How well do first-principles methods describe CePdAs (P63/mmc)?

Lattice constant a
- calculated, PBEsol: 4.3 Å
- lab: 4.376 Å

Lattice constant c
- calculated, PBEsol: 7.688 Å
- lab: 7.812 Å